First-principles data

DFT-PBEsol predicts that tetragonal SrCu2O2 (space group No. 141) (ε_[110] = +1.6%, uniaxial) has a minimum optical phonon frequency ω_min at the Γ point (imaginary modes negative) of 51.27 cm-1, an average high-frequency dielectric constant of 6.252 and a n∞ (orientational average) of 2.501. CHGNet 0.3.0 (machine-learned potential) predicts that monoclinic AlAsO4 (space group No. 13) has a B0 of 209 GPa. In experiments on AlAsO4 (low-quartz type, P3121), the bulk modulus is 36 GPa (single crystal, single-crystal X-ray diffraction in diamond-anvil cell). DFT-r2SCAN predicts that triclinic MnCr2Se4 (space group No. 2) (under biaxial strain of -3% in the (001) plane) has a maximum zone-centre phonon frequency ω_max of the modelled cell of 301.6 cm-1 and a largest on-site spin moment of 4.373 μB. DFT-r2SCAN predicts that monoclinic Sr2PdPtAs2 (space group No. 7) has a density ρ of 7.447 g/cm^3, a nearest-neighbor distance averaged over all atoms of 2.748 Å, a unit-cell parameter a of 6.104 Å, a lattice parameter b of 6.105 Å, a unit-cell parameter c of 8.094 Å and a β (conventional cell) of 112.1 °. DFT-r2SCAN predicts that trigonal RbIrS2 (space group No. 164) has a minimum optical phonon frequency ω_min at the Γ point (imaginary modes negative) of 71.37 cm-1, an average high-frequency dielectric constant of 7.675 and a n∞ (orientational average) of 2.770. SevenNet-0 (machine-learned potential) gives K2NaZnF6 (space group Fm-3m) a Voigt–Reuss–Hill shear modulus of 18.59 GPa, a Hill Young's modulus EH of 48.36 GPa, a single-crystal elastic constant C11 of 74.18 GPa, a single-crystal elastic constant C12 of 23.53 GPa, a single-crystal elastic constant C44 of 15.09 GPa and a Voigt-Reuss-Hill Poisson ratio ν_VRH of 0.300. DFT-r2SCAN gives trigonal LiPd2Cu9 (space group No. 164) a unit-cell parameter a of 5.161 Å, a unit-cell parameter c of 6.334 Å, a density ρ of 8.997 g/cm^3 and a nearest-neighbor distance averaged over all atoms of 2.566 Å. WC gives trigonal WSi5C6 (space group No. 156) a DOS near EF (about ±0.4 eV) of 0.179 states/eV per atom. DFT-HSE06 gives monoclinic Hf5Te (space group No. 12) a DOS near EF (about ±0.2 eV) of 0.443 states/eV per atom. MS-B86bl gives NiAs-type SnCu (space group P63/mmc) (-1% biaxial strain in the (0001) plane) a computed bandgap of 0.00 eV. DFT-HSE06 gives cubic LiNbOsPb (space group No. 216) a computed Eg (direct) of 1.817 eV and a directionally averaged hole effective mass (harmonic mean) of 0.438 m0. DFT-PBEsol predicts that orthorhombic MoP2 (space group No. 36) (ε_[100] = -1%, uniaxial) has a DOS near EF (about ±0.2 eV) of 0.161 states/eV per atom, a strain energy of 1.262 meV/atom and an applied uniaxial stress (σ > 0 for tension) of -2.867 GPa. DFT-PBEsol predicts that monoclinic RbLiCdO2 (space group No. 12) (remark: without LO-TO splitting) has a highest-frequency Γ mode without LO–TO splitting of 498 cm-1. DFT-r2SCAN gives cubic TiNbTa4 (space group No. 216) a DOS near EF (about ±0.2 eV) of 1.665 states/eV per atom. DFT-PBEsol predicts that CoNi2Ge3 (space group P4/mmm) has a DOS near EF (about ±0.2 eV) of 0.637 states/eV per atom, a spin polarisation near the Fermi level of -26.49 % and a largest on-site spin moment of 0.473 μB. DFT-HSE06 gives orthorhombic Mg2InRu3Ir3Sn3 (space group No. 44) a computed bandgap of 0.00 eV. rMS-RPBEl predicts that cubic V4SiTe8 (space group No. 216) has a net spin moment of 0.32 Bohr magnetons per atom. DFT-HSE06 predicts that orthorhombic ZrAl2Si (space group No. 63) has a ΔEf of -0.47 eV per atom. SevenNet-l3i5 (machine-learned potential) gives MgCaZn3Se5 (space group Imm2) a B0 of 48 GPa. SevenNet-l3i5 (machine-learned potential) predicts that CoNiCu8 (space group P2/m) has a Voigt–Reuss–Hill shear modulus of 50.36 GPa, a Hill Young's modulus EH of 138.1 GPa, a Voigt-Reuss-Hill Poisson ratio ν_VRH of 0.371, a longitudinal acoustic velocity (polycrystalline average) of 5.228 km s⁻¹, a shear sound speed (polycrystalline) of 2.370 km s⁻¹ and a Debye temperature from elastic constants of 351.5 K. EAM (force field) gives cubic PtAg3 (space group No. 221) (ε_[001] = +1%, uniaxial) a mean atomic volume of 16.0 Å³/atom. DFT-PBEsol gives VMo2SiC4 (space group P3m1) (remark: without LO-TO splitting) a highest-frequency Γ mode without LO–TO splitting of 817 cm-1. r2SCAN+D3(BJ) predicts that rhombohedral KNbO3 (under biaxial strain of +2% in the (11-20) plane) has a minimum optical phonon frequency ω_min at the Γ point (imaginary modes negative) of 167.4 cm-1, an average high-frequency dielectric constant of 4.742 and a n∞ (orientational average) of 2.178. In experiments on unstrained KNbO3 (Amm2), the electronic permittivity is 4.5 (single crystal, at 1060 nm, square of refractive index at 1.06 um) and the refractive index is 2.2 (single crystal, at 633 nm). DFT-PBEsol predicts that trigonal AuSnBi (space group No. 156) has a unit-cell parameter a of 4.203 Å, a unit-cell parameter c of 5.105 Å, a density ρ of 11.15 g/cm^3 and a nearest-neighbor distance averaged over all atoms of 2.789 Å. DFT-PBEsol gives Al3P2Sb (space group P-4m2) (remark: without LO-TO splitting) a highest-frequency Γ mode without LO–TO splitting of 435 cm-1. optB88-vdW gives CuIrGa2 (space group Fm-3m) a DOS near EF (about ±0.2 eV) of 0.398 states/eV per atom and an avg. Fermi velocity vF of 8.001 10⁵ m/s. SevenNet-l3i5 (machine-learned potential) gives Hf2NbCN2 (space group Imm2) (remark: without LO-TO splitting) a highest-frequency Γ mode without LO–TO splitting of 646 cm-1. DFT-HSE06 gives trigonal CaNi2AgZn2 (space group No. 164) a ΔEf of -0.10 eV per atom. DFT-HSE06 predicts that Ru3As2 (space group P-3m1) has a mean atomic volume of 14.9 Å³/atom. rVV10 predicts that 2H-WS2 (under +2.25% shear between [0001] and [1-100]) has a strain energy of 0.419 meV/atom and a shearing stress of 0.311 GPa. DFT-PBEsol predicts that tetragonal YSc2InN4 (space group No. 123) (under biaxial strain of +2% in the (001) plane) (remark: without LO-TO splitting) has a highest-frequency Γ mode without LO–TO splitting of 541 cm-1. DFT-r2SCAN gives orthorhombic Sc3As2S (space group No. 71) ((100) biaxial strain, ε∥ = -3%, ε⊥ = 0) a strain energy of 27.53 meV/atom and an average in-plane stress (σxx + σyy)/2 (tensile > 0) of -8.059 GPa.